First-principles data

A15 Ta3Au was studied in PBEsol, where its volume per atom equals 17.3 Å³/atom. Experiment gives Ta3Au (Pm-3n) a volume of 17.78 Å³/atom (diffraction). TiCd (P4/nmm) was studied in vdW-DF-C09, where its volume per atom equals 18.2 Å³/atom. Experiment gives it a volume of 18.88 Å³/atom (diffraction). SrGaSiH (P3m1) was studied in PBEsol, where its volume per atom equals 18.0 Å³/atom. Experimentally, SrGaSiH (P3m1) has a volume of 19.00 Å³/atom (diffraction). Within MACE-MPA-0 (machine-learned potential), Heusler TiFe2Sn (Fm-3m) is found to have a volume per atom of 13.8 Å³/atom. As measured, it has a volume of 13.96 Å³/atom (diffraction). WMoC (P3m1) was studied in r2SCAN, where its volume per atom equals 12.5 Å³/atom. Within AM05, NaNCO (R3m) (+1% biaxial strain in the (11-20) plane) is found to have a volume per atom of 15.0 Å³/atom. Measurements on unstrained NaNCO (R3m) find a volume of 13.93 Å³/atom (diffraction). Within WC, ZnO (F-43m) is found to have a volume per atom of 11.8 Å³/atom. Measurements on ZnO (P63mc) find a volume of 11.80 Å³/atom (diffraction). beta-PbO2 was studied in PBEsol, where its volume per atom equals 14.2 Å³/atom. In the lab, it shows a volume of 13.88 Å³/atom (diffraction). Within WC, half-Heusler TiCoSb ((001) biaxial strain, ε = +1.2%) is found to have a volume per atom of 16.9 Å³/atom. Within RPBE, α-GeTe ((11-20) biaxial strain, ε = +2%) is found to have a volume per atom of 30.3 Å³/atom. Experimentally, unstrained GeTe (Fm-3m) has a volume of 27.16 Å³/atom (diffraction). ordered InSb0.25As0.75 (P-43m) was studied in PBE+D3(BJ), where its volume per atom equals 30.5 Å³/atom. Within PBEsol, gamma-CuCl is found to have a volume per atom of 18.6 Å³/atom. Experiment gives CuCl (F-43m) a volume of 19.90 Å³/atom (diffraction). Within PBE, ordered Sc0.5Ga0.5N (R-3m) ((0001) biaxial strain, ε = +0.5%) is found to have a volume per atom of 10.7 Å³/atom. ordered WGe0.5Si0.5 (P-6m2) was studied in r2SCAN, where its volume per atom equals 15.3 Å³/atom. PdAuCu6 (Fm-3m) was studied in PBEsol, where its volume per atom equals 12.5 Å³/atom. fcc Ir (Fm-3m) (at 4 GPa) was studied in r2SCAN, where its volume per atom equals 14.1 Å³/atom. In experiments on Ir (Fm-3m) at ambient pressure, the volume is 14.15 Å³/atom (diffraction). chalcopyrite LiGaTe2 (I-42d) was studied in PBEsol, where its volume per atom equals 29.4 Å³/atom. Within PBE, Ti2RuAl (P4/mmm) is found to have a volume per atom of 15.5 Å³/atom. Within PET-OMat-S (machine-learned potential), PtCu3 (Pm-3m) (-1.2% uniaxial strain along [001]) is found to have a volume per atom of 12.8 Å³/atom. ZnAl2O4 spinel (P = 12 GPa) was studied in PBEsol, where its volume per atom equals 9.0 Å³/atom. Experiment gives ZnAl2O4 (Fd-3m) at ambient pressure a volume of 9.44 Å³/atom (diffraction). LuPd2Si2 (I4/mmm) was studied in PBEsol, where its volume per atom equals 16.2 Å³/atom. Within PBEsol, Zr2CN (R-3m) is found to have a volume per atom of 12.3 Å³/atom. c-BN (P = 8 GPa) was studied in PW91, where its volume per atom equals 5.8 Å³/atom. Experiment gives BN (F-43m) at ambient pressure a volume of 5.91 Å³/atom (diffraction). Within PET-OMAD-S (machine-learned potential), TiNbSiGe (Cmm2) is found to have a volume per atom of 15.5 Å³/atom. Within PET-OMAD-S (machine-learned potential), InAl2P2As (P3m1) is found to have a volume per atom of 22.8 Å³/atom. PbSb2O6 (P-31m) ((0001) biaxial strain, ε = +2%) was studied in PBEsol, where its volume per atom equals 14.9 Å³/atom. When unstrained PbSb2O6 (P-31m) is measured, the volume is 14.54 Å³/atom (diffraction). MoAlB MAB phase (Cmcm) was studied in PET-OMAD-S (machine-learned potential), where its volume per atom equals 11.5 Å³/atom. When it is measured, the volume is 11.61 Å³/atom (diffraction). Ti2AlC MAX phase (P63/mmc) was studied in LDA, where its volume per atom equals 13.3 Å³/atom. NaNSiO (R3m) was studied in LAK, where its volume per atom equals 16.5 Å³/atom. Within PET-MAD-S 1.6+D3(BJ) (machine-learned potential), GaBP2 (R3m) is found to have a volume per atom of 15.5 Å³/atom. rock-salt ScAs (Fm-3m) was studied in PBE, where its volume per atom equals 20.7 Å³/atom. Measurements on ScAs (Fm-3m) find a volume of 20.39 Å³/atom (diffraction). fluorite-type CoSi2 (Fm-3m) was studied in PBE, where its volume per atom equals 12.8 Å³/atom. Experimentally, it has a volume of 12.87 Å³/atom (diffraction).